Calculated properties

HSE06 run on K2VBr6 (Fm-3m), spins alternating (111) planes finished: highest spin moment of any atom = 1.142 Bohr magnetons
TASK run on Ca3NiMnO6 (#167), -3.6% biaxial strain in the (11-20) plane, other dimensions held (remark: not the ground state) finished: highest spin moment of any atom = 2.903 Bohr magnetons [experiment: unstrained Ca3NiMnO6 (R-3c): ordered moment 2.2 μB (for Mn, neutron powder diffraction)]